Computed values

We ran r²SCAN+rVV10 on Sn3PbSi2 in Imm2, no. 44 and found that its atomic volume is 30 Å^3/atom.
When Cu2Sb-type manganese aluminum germanide in P4/nmm, no. 129 (+2% biaxial strain in the (110) plane) is calculated with DFT (r2SCAN), the density of electronic states g(E) within roughly 0.2 eV on either side of the Fermi level is 0.372 states/eV per atom, the spin polarization near E_F is 40.39 %, the maximum local spin moment is 2.761 μB, the strain energy E_s is 9.811 meV atom⁻¹ and the direction-averaged in-plane stress σ_ip (positive for tension) is 4.840 GPa. When unstrained MnAlGe (P4/nmm) is measured, the ordered moment is 1.4 μB (powder, for Mn, neutron diffraction).
When HfNb2Te6 in P-31m, no. 162 is calculated with vdW-DF-cx, the density of electronic states g(E) within roughly 0.4 eV on either side of the Fermi level is 0.595 states/eV per atom, the ω_max(Γ) of the simulation cell is 233.5 cm^-1 and the enthalpy of mixing ΔH_mix from the P-3m1 end members HfTe2 and NbTe2 is 18.9 meV atom⁻¹.
When TiSiC2 in Pmn21 is calculated with DFT (PBEsol), the Voigt–Reuss–Hill shear modulus is 73.54 GPa, the aggregate Young's modulus Y (VRH) is 195.3 GPa, the ν_H is 0.328, the speed of sound (longitudinal, polycrystalline) is 8.945 km/s and the S-wave velocity of the polycrystalline material is 4.526 km/s.
We ran hybrid DFT (HSE06) on BaSrZnB2O6 in Cm, no. 8 and found that its calculated direct gap E_g,dir is 5.527 eV.
When iron disilicide (FeSi2) in P4/mmm, no. 123 (+2% uniaxial strain along [001], other dimensions held) is calculated with DFT (r2SCAN), the lowest optical phonon frequency at Γ (imaginary shown as negative) is 235.3 cm^-1.
When Rh2CuGe in Fm-3m, no. 225 is calculated with DFT (PBEsol), the c44 is 98.26 GPa, the ν_H is 0.345, the speed of sound (longitudinal, polycrystalline) is 5.548 km/s, the S-wave velocity of the polycrystalline material is 2.700 km/s and the Debye temperature Θ_D from the average sound velocity is 384.9 K.
When Zr4InGeN2 in P-6m2, no. 187 is calculated with hybrid DFT (HSE06), the atomic volume is 16 Å^3/atom.
We ran PET-OMat-S (machine-learned potential) on NiPd5In2Sn4 in Immm, no. 71 and found that its atomic volume is 20 Å^3/atom.
We ran hybrid DFT (HSE06) on WPt in Pmma, no. 51 and found that its S-wave velocity of the polycrystalline material is 2.880 km/s and its Debye temperature Θ_D from the average sound velocity is 386.4 K.
We ran hybrid DFT (HSE06) on barium hydride nitride (Ba2NH) in P-3m1, no. 164 and found that its calculated electronic band gap is 2.4 eV.
When Ba2CrNbS4O2 in I4/mmm, no. 139 is calculated with DFT (PBEsol) (remark: not the ground state; doubtful: the cell and its end members may not have kept one structure), the enthalpy of mixing ΔH_mix from the Fm-3m end members Ba2CrNbO6 and Ba2CrNbS6 is 50.36 meV atom⁻¹.
When Fe2Co3Ge in P-3m1, no. 164 (-1% uniaxial strain along [0001]) is calculated with rev-vdW-DF2, the density of electronic states g(E) within roughly 0.2 eV on either side of the Fermi level is 0.955 states/eV per atom, the spin polarization near E_F is -62.99 % and the maximum local spin moment is 2.753 μB.
When TaPt5 in C2/m, no. 12 is calculated with r²SCAN+rVV10, the density of electronic states g(E) within roughly 0.2 eV on either side of the Fermi level is 0.612 states/eV per atom.
When CaPdGa2Ge in I4mm, no. 107 is calculated with DFT-LDA, the atomic volume is 18 Å^3/atom.
When lead diselenide (PbSe2) in I4/mcm, no. 140 (+1.5% uniaxial strain along [100]) is calculated with DFT (PBEsol), the strain energy E_s is 0.643 meV atom⁻¹ and the σ_uniaxial (tensile > 0) is 0.525 GPa.
When Mg6SnO8 in Fm-3m, no. 225 is calculated with DFT (r2SCAN), the static dielectric constant is 10.
We ran HSE06+D3(BJ) on ordered PtTe0.5S1.5 in P-3m1, no. 164 (remark: doubtful: it relaxed to a cell whose proportions differ from the given one's by over 8%) and found that its E_form is -0.5 eV atom⁻¹.
We ran HSE06+D3(BJ) on CaFCl in R-3m, no. 166 and found that its atomic volume is 20 Å^3/atom. Measurements on CaFCl (P4/nmm) find a volume of 17.23 Å³/atom (diffraction).
When In4GaP3As2 in R3m is calculated with HISS+SOC, the calculated direct gap E_g,dir is 0.889 eV.
When CoPt2Ni in P2/m (-1.2% biaxial strain in the (001) plane) is calculated with DFT (r2SCAN), the lowest optical phonon frequency at Γ (imaginary shown as negative) is 76.93 cm^-1.
When BaSrCd2F8 in Cm, no. 8 is calculated with DFT (r2SCAN), the direction-averaged optical dielectric constant is 2.332 and the directionally averaged long-wavelength refractive index is 1.527.
When ZnHg5S2Te4 in P3m1, no. 156 is calculated with DFT (PBEsol), the E_form is -0.2 eV atom⁻¹.
We ran hybrid DFT (HSE06) on CuZnGe in F-43m, no. 216 (on the lattice of AuZnGe) and found that its density of electronic states g(E) within roughly 0.2 eV on either side of the Fermi level is 0.317 states/eV per atom and its ⟨v_F⟩ is 11.77 10⁵ m/s.
When Zn3SeTe2 in Cc is calculated with DFT (r2SCAN), the calculated electronic band gap is 1.7 eV.
When CsLaPbF6 in P3, no. 143 is calculated with DFT (r2SCAN) (remark: doubtful), the hole conductivity effective mass (directional harmonic mean) is 3.385 m0.
We ran EAM (force field) on ZrPd2Au in I4/mmm, no. 139 (at 5 GPa) and found that its atomic volume is 17 Å^3/atom.
We ran DFT (PBEsol) on barium lithium orthosilicate (Li2BaSiO4) in I-42m, no. 121 (remark: doubtful) and found that its hole conductivity effective mass (directional harmonic mean) is 1.184 m0.
When ordered In0.5Ga0.5S in Pmn2_1, no. 31 is calculated with PET-OMAD-S (machine-learned potential), the compression modulus is 31 GPa.
When CdCN2 in R-3m (+1.2% shear strain between [11-20] and [1-100]) is calculated with AK13, the calculated direct gap E_g,dir is 4.094 eV.
We ran DFT (r2SCAN) on ordered Mg0.25Hg0.75O in P-43m, no. 215 and found that its density of electronic states g(E) within roughly 0.2 eV on either side of the Fermi level is 0.197 states/eV per atom.
We ran MACE-MPA-0 (machine-learned potential) on LiHf2Ti in P4/mmm, no. 123 and found that its compression modulus is 64 GPa.